DFT results

Formula, Symmetry, Case, measured, Functional, Remark, Result
Tm2CdS4, Fd-3m, on the r2SCAN structure, "optical gap = 2.4 eV (spinel, approximate, optical absorption)", DD-RSH-CAM, 4f levels left out, calculated direct band gap 2.69 eV
SnGeS3, P2_1/c, -, "b = 10.22, c = 6.873 Å (on the paper's own axes)", HSEsol, -, unit-cell edge length a 7.428 Å; b-axis lattice constant 10.340 Å; unit cell dimension c 6.777 Å; beta 105.76 degrees
sinoite (disilicon dinitride oxide), -, -, "shear modulus = 92 GPa (ceramic, hot-pressed), Young's modulus = 220 GPa (ceramic, hot-pressed), Poisson's ratio = 0.2 (ceramic, hot pressed with 5 wt% MgO, 99% dense)", PBE0, -, modulus of elasticity in shear (isotropic) 102 GPa; Young's modulus of a randomly oriented polycrystal 248 GPa; polycrystalline Poisson's ratio ν 0.214; C11 337 GPa; C12 90.7 GPa; C13 58.4 GPa
MAX-phase Ti2GeC, -, -, -, revTPSS, -, modulus of elasticity in shear (isotropic) 118 GPa; Young's modulus of a randomly oriented polycrystal 286 GPa; polycrystalline Poisson's ratio ν 0.217; C11 307 GPa; C12 80.7 GPa; C13 107 GPa